Calculated properties

- AgGa9In2 (P4/mmm, No. 123), neutral gallium-site vacancy (V_Ga) (site 2 of 4), 24-atom simulation cell, with respect to the elemental phases: DFT-HSE06 (remark: doubtful: it includes the strain energy of another functional's geometry) E_form -0.03 eV
- AsGa2InSb2 (P3m1, No. 156), zinc-for-gallium substitution (Zn_Ga) (site 2 of 4), 1 out of 12: DFT-PBEsol (remark: doubtful) energy of substitution 0.31 eV
- GdKTe2(11-20) surface (R-3m, No. 166), thickness t = 8.9 Å: DFT-r2SCAN net spin moment 1.75 μB/atom
- InPRb(010) surface (C2/m, No. 12), thickness t = 4.2 Å: optPBE-vdW CBM depth below vacuum 1.86 eV
- HfTiSi (P-62m): OFR2 (remark: doubtful: it includes the strain energy of another functional's geometry) E_f -0.76 eV per atom
- AlIrRuTi, thin (110)-oriented layer, ≈11 Å thick, Al → Tl substitution at the outermost Al sites: DFT-HSE06 (remark: doubtful: this k-mesh is coarse for a metal) work function 4.38 eV
- Ba2CuO8P2(001) surface (C2/m, No. 12), thickness t = 19.8 Å: DFT-r2SCAN (remark: not the ground state) ionization potential (IP) 5.45 eV
- Ca3PbH2 (Cmcm), (110) surface, 20.8 Å film: DFT (LDA) (remark: doubtful: it includes the strain energy of another functional's geometry) surface formation energy 0.93 J m⁻²
- Ba7In3O2 (P2/m): mBEEF electronic density of states near the Fermi level (within about 0.4 eV) 0.576 states/eV per atom
- scheelite-type BaMoO4 (I41/a), (001) surface, 9.5 Å film: DFT-HSE06 calculated minimum direct energy gap 5.628 eV [experimental value: BaMoO4 (I41/a): optical gap = 4.43 eV (at an unstated temperature, by optical absorption, on a single crystal)]
- Ag3Cl2F4K (Cmmm, No. 65): DFT-r2SCAN (remark: doubtful: the cell and its end members may not have kept one structure) mixing enthalpy with respect to Cmmm KAg3Cl6 and Cmmm KAg3F6 80.64 meV per atom
- InPdPtY(110) surface (F-43m, No. 216), thickness t = 4.7 Å: DFT-HSE06 calculated VBM–CBM gap 0.00 eV
- Ce4Rh12Si (Im-3m, No. 229), neutral silicon on the rhodium site (Si_Rh) (12-fold site), 34-atom simulation cell, with respect to the elemental phases: DFT-PBEsol E_form -1.18 eV
- ordered Mo0.75W0.25SeS (Cm, No. 8): GW (G₀W₀@r2SCAN) calculated VBM–CBM gap 1.29 eV
- iron(II) fluoride (FeF2) (Pbcn, No. 60), (001)-oriented surface, thickness t = 9.8 Å: DFT-HSE06 (remark: not the ground state) CBM depth below vacuum 2.78 eV
- BeTe2Zn(010) surface (Cm, No. 8), thickness t = 6.2 Å: DFT-PBEsol surface formation energy 0.42 J m⁻²